Experiment gives WSSe (Janus 2H-type monolayer, P3m1) a highest zone-centre phonon of 420 cm⁻¹ (monolayer, 298 K, Raman). GFN1-xTB (tight binding) predicts that WSSe (R3m) (biaxial ε_∥ = -0.75%, (0001) plane) (remark: without LO-TO splitting) has an ω_max(Γ) of 422 1/cm.
vdW-DF2 predicts that CaF2-type cobalt disilicide (biaxial ε_∥ = +1.6%, (001) plane) (remark: without LO-TO splitting) has an ω_max(Γ) of 295 1/cm.
Experiment gives unstrained SnS2 (P-3m1) a highest zone-centre phonon of 339 cm⁻¹ (single crystal, room-temperature far-infrared reflectivity). PBEsol+D3(BJ) gives 2H-SnS2 (P-3m1) (+2% biaxial strain in the (0001) plane) (remark: without LO-TO splitting) an ω_max(Γ) of 321 1/cm.
PBEsol gives cubic cesium cadmium chloride (remark: without LO-TO splitting) an ω_max(Γ) of 234 1/cm.
PBEsol predicts that NiAs-type MgTe (P63/mmc) (remark: without LO-TO splitting) has an ω_max(Γ) of 306 1/cm.
PBEsol predicts that In2GeSiO7 (Cm) (remark: without LO-TO splitting) has an ω_max(Γ) of 1060 1/cm.
PBEsol predicts that ScIn5N6 (P31m) (remark: without LO-TO splitting) has an ω_max(Γ) of 584 1/cm.
PBE gives Nb2S5 (I4/mmm) (remark: without LO-TO splitting) an ω_max(Γ) of 492 1/cm.